First-principles data

crystal, symmetry, system, theory, remark, result, expt.
Ni₃Si, "Pm3̄m, No. 221", "(111) surface plane, 8.1 Å thick film", PBE, -, mean NN distance 2.446 Å; vertical distance between the film's topmost and bottommost nuclei 6.043 Å; minimum distance between any two atoms 2.437 Å, -
SiGe, "Cm, No. 8", "neutral Si vacancy (next to 2 Ge and 2 Si), 36-atom simulation cell", GFN1-xTB (tight binding), -, calculated energy gap between occupied and unoccupied states 0.000 eV, -
ScInSi2O7, C2, "Cd substituting for In, 1 in 4", PBE, -, net spin magnetization integrated over the cell 1 μB; largest local magnetic moment (spin contribution) 0.120 μB, -
AuGa, "Pnma, No. 62", "(001) surface plane, 12.6 Å thick film", r²SCAN, -, E_surf 0.96 J m-2, -
Ga₂AlPAs₂, "P3m1, No. 156", -, PBEsol, -, reciprocal of the direction-averaged inverse hole effective mass 0.164 m0; Voigt–Reuss–Hill shear modulus 44.44 GPa; Young's modulus (Voigt–Reuss–Hill average) 111.2 GPa; C11 141.5 GPa; C12 44.94 GPa, -
LiInTe2, P3m1, "(11-20) surface, 6.8 Å film", PBE+D3(BJ), -, calculated energy band gap 1.27 eV, "bulk LiInTe2 (chalcopyrite, I-42d): band gap 1.46 eV"
La₄N₃HF₂, "Pm, No. 6", -, PET-MAD-S 1.6 (machine-learned potential), doubtful: the cell and its end members may not have kept one structure, "energy of mixing ΔE_mix (reference states: La₄N₃F₃ and La₄N₃H₃, both in space group P2/m) 6.316 meV per atom", -
rutile SnO₂, -, -, PBE, -, V/N 12.5 A^3/atom, volume 11.91 Å³/atom (diffraction)
GeSi₃O₈, "Pmmm, No. 47", "substitutional Cl impurity at the O site (site 4 of 4), 12.5% Cl doping", RPBE, doubtful: it relaxed to a cell whose proportions differ from the given one's by over 8%, calculated largest Eg near the Fermi energy 2.094 eV; calculated energy gap between occupied and unoccupied states 0.000 eV, -
ScInN₂, "R3̄m, No. 166", "neutral In vacancy, pure-element reservoirs, 28-atom supercell", LDA, doubtful: it includes the strain energy of another functional's geometry, defect formation energy 4.94 eV, -
Hf₂TiVO₈, "P1, No. 1", "neutral Hf vacancy (site 1 of 2), 36-atom simulation cell", r²SCAN, doubtful, largest local magnetic moment (spin contribution) 0.714 μB, -
NaBiS₂, -, "(112̄0) thin film, ~8 Å slab cut parallel to {110} of the cubic parent structure, with Y occupying the outermost Bi sites", LAK, -, calculated energy band gap 3.15 eV, -
Mg₃LiAu₂, "P3̄m1, No. 164", -, r²SCAN, doubtful: it includes the strain energy of another functional's geometry, enthalpy of formation -0.56 eV atom⁻¹, -
Bi5SbSeTe8, Cm, -, MACE-MPA-0+D3(BJ) (machine-learned potential), -, Voigt–Reuss–Hill shear modulus 17.92 GPa; Young's modulus (Voigt–Reuss–Hill average) 46.37 GPa, -
Ge4SSe3, Pmc21, -, rev-vdW-DF2, -, reciprocal of the direction-averaged inverse hole effective mass 0.371 m0, -
WMo3STe7, P3m1, "neutral Mo vacancy (site 3 of 3), 36-atom cell, from the pure elements", PBE, doubtful: it includes the strain energy of another functional's geometry, defect formation energy 3.04 eV, -
Sr3Ta2NbO9, P-3m1, -, PBE, doubtful: it includes the strain energy of another functional's geometry, "energy of mixing ΔE_mix (reference states: SrTaO₃ and SrNbO₃, both in space group Pm3̄m) -12.81 meV per atom", -
ZnSn₂O₅, "Cmcm, No. 63", "(001) surface plane, 10.4 Å thick film", PBEsol+U, doubtful: it includes the strain energy of another functional's geometry, E_surf 1.70 J m-2, -
Zn₅S₂Se₃, "I4̄m2, No. 119", "(100) surface plane, 8.0 Å thick film", PET-OMAD-S (machine-learned potential), -, E_surf 0.42 J m-2, -
Ga₃AsSb₂, "P3m1, No. 156", -, PBE, doubtful, electronic DOS in a window of about ±0.2 eV centered on the Fermi energy 0.025 states/eV per atom, -
K₃Ba, "Fm3̄m, No. 225", -, PBEsol, -, calculated energy band gap 0.00 eV, -
Pd₂GeSi, "Pmn2₁, No. 31", "(100) surface plane, 3.5 Å thick film", PBE, -, E_vac − EF 4.64 eV, -
ScZnInO₄, "R3m, No. 160", -, r²SCAN, -, a 3.412 Å; unit-cell edge length c 26.45 Å, -
wurtzite MgSe, "P6₃mc, No. 186", -, PBEsol, -, calculated minimum direct band gap 2.523 eV, "MgSe (zinc blende, F-43m): band gap 4.05 eV (300 K)"